InSb
functional: DFT-PBE
V/N: 36.5 A^3/atom
measured: volume = 33.85 Å³/atom (diffraction)

BaCaTi$_{2}$O$_{6}$ (P4mm)
functional: WC
remark: doubtful: it relaxed to a cell whose proportions differ from the given one's by over 8%
V/N: 12.1 A^3/atom

cubic BaZrO$_{3}$, 8 GPa, relaxed from P4mm
functional: rigid-ion Morse (force field)
V/N: 14.2 A^3/atom
measured: BaZrO3 (Pm-3m) at ambient pressure: volume = 14.73 Å³/atom (diffraction)

TaW (I41/amd)
functional: EAM (force field)
V/N: 16.8 A^3/atom

AlB$_{7}$N$_{8}$ (Imm2), at 3 GPa
functional: DFT (LDA)
V/N: 8.6 A^3/atom

S1 Sb2 Se1 Te1 (R3m), biaxial ε∥ = -2.25%, (0001) plane
functional: r2SCAN+rVV10
V/N: 27.3 A^3/atom

HfNbN$_{2}$ (P4/mmm)
functional: DFT-PBEsol
V/N: 10.9 A^3/atom

antifluorite K2ReBr6 (Fm-3m), +2.4% biaxial strain in the (001) plane
functional: DFT-PBE
remark: not the ground state
V/N: 34.3 A^3/atom
measured: unstrained K2ReBr6 (Fm-3m): volume = 31.65 Å³/atom (diffraction)

SnSi$_{3}$ (P3m1)
functional: DFT (LDA)
V/N: 22.9 A^3/atom

Gd$_{2}$CuO$_{4}$ (I4/mmm), uniaxially strained by -1.5% along [110]
functional: DFT-PBEsol
V/N: 12.4 A^3/atom
measured: unstrained Gd2CuO4 (I4/mmm): volume = 12.85 Å³/atom (diffraction)

Co$_{2}$GeSi (P2$_{1}$), uniaxially strained by -0.5% along [001]
functional: DFT-PBE
V/N: 11.6 A^3/atom

Li$_{6}$NbAsO$_{8}$ (P2), uniaxially strained by +1% along [010]
functional: PET-MAD-S 1.6+D3(BJ) (machine-learned potential)
V/N: 8.7 A^3/atom

KBiS2 (R-3m)
functional: DFT-PBEsol
V/N: 26.6 A^3/atom
measured: volume = 27.18 Å³/atom (293 K, diffraction)

Si (C2/m), at 10 GPa
functional: SCC-DFTB (tight binding)
remark: doubtful
V/N: 15.9 A^3/atom
measured: Si (Fd-3m) at ambient pressure: volume = 20.02 Å³/atom (298 K, diffraction)

luzonite-type In$_{3}$GaAs$_{4}$ (P-43m), uniaxially strained by -3% along [110]
functional: PET-OMAD-S (machine-learned potential)
V/N: 26.5 A^3/atom

Ta$_{3}$C$_{2}$Si (P-3m1)
functional: PET-OMAD-S (machine-learned potential)
V/N: 12.8 A^3/atom

cubic pyrochlore Ca$_{2}$Ta$_{2}$O$_{7}$
functional: MACE-MPA-0 (machine-learned potential)
V/N: 13.4 A^3/atom
measured: volume = 12.67 Å³/atom (diffraction)

CoAu2InSn (P3m1)
functional: PET-OMat-S (machine-learned potential)
V/N: 20.9 A^3/atom

PtBi$_{2}$ (P31m)
functional: LAK
V/N: 29.7 A^3/atom
measured: PtBi2 (Pa-3): volume = 25.08 Å³/atom (diffraction)

ilmenite-type CdTiO$_{3}$
functional: PET-OMat-S (machine-learned potential)
V/N: 12.3 A^3/atom
measured: volume = 11.85 Å³/atom (diffraction)

Ga$_{2}$PAs (P-4m2)
functional: SevenNet-l3i5+D3(BJ) (machine-learned potential)
V/N: 21.4 A^3/atom

HfGeTe$_{4}$ (Cmc2$_{1}$), (010) biaxial strain, ε = +1.5%
functional: PBE+D3(BJ)
V/N: 28.5 A^3/atom
measured: unstrained HfGeTe4 (Cmc21): volume = 29.03 Å³/atom (290 K, diffraction)

wurtzite GaP (P63mc)
functional: DFT-PBEsol
V/N: 20.1 A^3/atom
measured: GaP (F-43m): volume = 20.24 Å³/atom (diffraction)

TiCo (P4/mmm), at 9 GPa
functional: CHGNet 0.3.0 (machine-learned potential)
V/N: 12.4 A^3/atom

InScO$_{3}$ (P6$_{3}$/mmc)
functional: DFT-PBEsol
V/N: 12.8 A^3/atom

Al$_{2}$NP (P-6m2)
functional: rev-vdW-DF2
V/N: 20.3 A^3/atom

Ga$_{5}$AlAs$_{6}$ (P3m1)
functional: SevenNet-l3i5 (machine-learned potential)
V/N: 23.8 A^3/atom

SnSi$_{2}$Ge$_{3}$ (P3m1), uniaxially strained by +2% along [0001]
functional: DFT-PBEsol
V/N: 23.9 A^3/atom

YNbO$_{4}$ (Cmmm), at 1.5 GPa
functional: DFT-PBE
V/N: 13.4 A^3/atom
measured: YNbO4 (C2/c) at ambient pressure: volume = 12.22 Å³/atom (diffraction)

Ti$_{3}$Nb$_{2}$C$_{2}$N$_{3}$ (Imm2), (001) biaxial strain, ε = -0.75%
functional: DFT-r2SCAN
V/N: 10.2 A^3/atom

wurtzite HgS (P63mc)
functional: PET-OMat-S (machine-learned potential)
V/N: 27.0 A^3/atom
measured: HgS (F-43m): volume = 25.05 Å³/atom (diffraction)

TiVSi$_{4}$ (Amm2), (010) biaxial strain, ε = -2.4%
functional: PET-OMat-S (machine-learned potential)
V/N: 13.4 A^3/atom